According to r2SCAN, HfMn$_{4}$P$_{2}$ (P4$_{2}$/mnm, tetragonal) has a net spin moment of 0.00 Bohr magnetons per atom. According to r2SCAN, TlU$_{2}$O$_{6}$ (Cmme, orthorhombic) has an atomic volume of 17.2 Å³/atom. At the r2SCAN+rVV10 level, hexagonal CsNiF3 (P63/mmc) (remark: the magnetic order is undecided) shows a largest atomic magnetic moment of 1.70 μ_B, a μ$_{0M}$ of 0.28 T and an energy change from FM to the most stable non-FM ordering of 0.0 meV per magnetic atom. Experimentally, CsNiF3 (P63/mmc) has an ordered moment of 2.26 μB (for Ni, neutron diffraction). Experimentally, CsNiF3 (phase not stated) has a saturation moment per atom of 0.12 μB (4.2 K, not the form ordering near 2.7 K). At the vdW-DF-cx level, La2GeI2 (P-3m1) shows a net spin moment of 0.00 Bohr magnetons per atom. At the r2SCAN linear response, mean field level, Rb$_{2}$CoPtF$_{6}$ (P4/mmm, tetragonal) shows a molecular-field Néel point from a linear-response calculation of 644 K. According to HSE06, CsAlTe$_{2}$ (I4/mcm, tetragonal) has a theoretical electronic band gap of 2.67 eV. At the r2SCAN level, Li$_{5}$Mg$_{3}$MoO$_{8}$F (R3, rhombohedral) shows a net spin moment of 0.00 Bohr magnetons per atom. According to r2SCAN, Tc2GaC (P63/mmc) has an atomic volume of 12.5 Å³/atom. At the r2SCAN level, Cs$_{2}$CaBr$_{4}$ (I4/mmm, tetragonal) shows a density of 3.57 g/cm^3, a formation energy with respect to competing phases of -1 meV atom⁻¹ and a cohesive energy of the solid of 3.45 eV atom⁻¹. According to PBE, BaBi$_{2}$O$_{6}$ (P$\bar{3}$1m, trigonal) has a theoretical electronic band gap of 1.34 eV. Experimentally, BaBi2O6 (P-31m) has a band gap of 2.6 eV (powder, 295 K, diffuse reflectance). According to vdW-DF3-opt2, BiCdO$_{2}$Br (P2$_{1}$/m, monoclinic) has a formation energy from the elements of -1.22 eV atom⁻¹. At the r2SCAN level, EuHg2 (P6/mmm) shows a shear modulus μ of 16 GPa and a modulus of elasticity in tension of 43 GPa. According to r2SCAN, Ti$_{15}$N$_{2}$ (P$\bar{1}$, triclinic) has an atomic volume of 15.7 Å³/atom. According to r2SCAN, Na$_{2}$CaCdSb$_{2}$ (Pmc2$_{1}$, orthorhombic) has an atomic volume of 28.0 Å³/atom. According to r2SCAN+U, Li$_{4}$FeCr$_{3}$O$_{8}$ (C2/m, monoclinic) has a formation energy from the elements of -2.29 eV atom⁻¹. According to r2SCAN, HfZrAl$_{4}$ (P$\bar{3}$m1, trigonal) has an atomic volume of 17.3 Å³/atom. At the r2SCAN level, LiMn$_{6}$Ge$_{6}$ (P6/mmm, hexagonal) shows an atomic volume of 14.2 Å³/atom. At the r2SCAN level, GdNi$_{9}$Si$_{4}$ (I4/mcm, tetragonal) (remark: the magnetic order is undecided) shows a largest atomic magnetic moment of 7.07 μ_B, a μ$_{0M}$ of 0.50 T and a magnitude of the spin polarization at the Fermi level of 2 %. At the r2SCAN+rVV10 level, CsMgFeS3 (Cmcm) shows an atomic volume of 24.7 Å³/atom. At the r2SCAN level, Lu$_{2}$C$_{2}$Te (C2/m, monoclinic) shows an atomic volume of 18.4 Å³/atom. According to HSEsol, RbLaHf$_{2}$O$_{6}$ (R3, rhombohedral) has a theoretical electronic band gap of 5.55 eV. According to r2SCAN+rVV10, TiNiAs (P-62m) has a theoretical electronic band gap of 0.00 eV. At the r2SCAN level, LiSrTeF (P4/nmm, tetragonal) shows a net spin moment of 0.00 Bohr magnetons per atom. At the PBE level, Ti$_{3}$Si$_{4}$Sb$_{2}$ (Cmcm, orthorhombic) shows an atomic volume of 16.8 Å³/atom.